Simulation summary

cubic lead(II) titanate (space group Pm-3m, #221) was studied in HSE06 with spin-orbit coupling, where its theoretical electronic band gap equals 2.69 eV.

WCoB (space group Pnma, #62) was studied in GGA-PBEsol, where its theoretical electronic band gap equals 0.00 eV.

Zn2NCl (space group Pna2_1, #33) was studied in HSE, where its theoretical electronic band gap equals 3.54 eV. Experiment gives it a band gap of 3.21 eV.

Within HSE, KHAs2O6 (space group C2, #5) is found to have a theoretical electronic band gap of 5.30 eV.